We ran r2SCAN on SrMg2MoN4 [I-42m, tetragonal] and found that its ΔH_f is -0.99 eV per atom. When MoZnB [Cmcm, orthorhombic] is calculated with r2SCAN, the ΔH_f is -0.25 eV per atom. When CaSnSe2 [R-3m, rhombohedral] is calculated with r2SCAN, the ΔH_f is -1.32 eV per atom. When Rb2Au4Pb [F-43m, cubic] is calculated with PBE, the ΔH_f is -0.21 eV per atom. We ran r2SCAN on Ga2GeS [I-42d, tetragonal] and found that its ΔH_f is -0.38 eV per atom. We ran rev-vdW-DF2 on HfGePo [P4/nmm, tetragonal] and found that its ΔH_f is -0.51 eV per atom. When ZrOSe [P213] is calculated with r2SCAN, the ΔH_f is -2.63 eV per atom. When NaScRuH6 [F-43m, cubic] is calculated with r2SCAN, the ΔH_f is -0.50 eV per atom. We ran r2SCAN on Cu3Sb [Fm-3m, cubic] and found that its ΔH_f is 0.21 eV per atom. Measurements on Cu3Sb (phase not stated) find a formation enthalpy of -2.5 kcal/mol (298 K). When MgHgIn [P4mm, tetragonal] is calculated with r2SCAN, the ΔH_f is -0.13 eV per atom. We ran r2SCAN on NaBO2 [Cmc21] and found that its ΔH_f is -2.40 eV per atom. In the lab, NaBO2 (R-3c) shows a formation enthalpy of -977 kJ/mol (298 K). We ran r2SCAN+rVV10 on Rb2(NO2)Cl [Amm2] and found that its ΔH_f is -1.43 eV per atom. We ran r2SCAN+rVV10 on HgZn4Cl6 [P222_1, orthorhombic] and found that its ΔH_f is -1.09 eV per atom. We ran r2SCAN+U on monoclinic YNiO3 perovskite and found that its ΔH_f is -2.51 eV per atom. When Li2GeTeO6 [R3, rhombohedral] is calculated with HSE06, the ΔH_f is -1.55 eV per atom. We ran r2SCAN+rVV10 on alpha-MnS [Fm-3m, cubic] and found that its ΔH_f is -1.09 eV per atom. In experiments on it, the formation enthalpy is -214 kJ/mol, or -1.11 eV/atom (298 K, thermochemical tables).